PET-OMat-S (machine-learned potential) predicts that CaMg2Ag2 in I4/mmm (+1% biaxial strain in the (100) plane) has a mean atomic volume of 23.8 A^3/atom.
PET-OMat-S (machine-learned potential) gives Heusler ScCo2Sn a mean atomic volume of 15.0 A^3/atom. Experimentally, it has a volume of 14.81 Å³/atom (diffraction).
MS-B86bl gives HfTiZnIn in P4mm (+2.4% biaxial strain in the (001) plane) a mean atomic volume of 18.5 A^3/atom.
vdW-DF-cx predicts that VCo2Zn in Fm-3m has a mean atomic volume of 11.3 A^3/atom.
PET-OMAD-S (machine-learned potential) predicts that ordered Sr0.25Ca0.75Ge in Cm (-2% uniaxial strain along [100]) has a mean atomic volume of 24.8 A^3/atom.
DFT-LDA gives aluminium monotelluride in R3m (at 2 GPa) a mean atomic volume of 28.3 A^3/atom.
DFT (PBEsol) predicts that HfVSn in I4/mmm has a mean atomic volume of 18.7 A^3/atom.
DFT (PBEsol) predicts that ordered Hf1.5Zr0.5Sn in P-4m2 (-1.5% biaxial strain in the (001) plane) has a mean atomic volume of 21.4 A^3/atom.
WC predicts that ordered SrSe0.25S0.75 in Pm-3m has a mean atomic volume of 27.7 A^3/atom.
DFT (PBEsol) gives Cs3ScF6 in I4/m a mean atomic volume of 21.4 A^3/atom.
hybrid DFT (HSE06) predicts that Sc2ZrN2 in Immm has a mean atomic volume of 14.1 A^3/atom.
hybrid DFT (HSE06) gives caesium tetrachlorozincate in I4/mmm a mean atomic volume of 31.9 A^3/atom.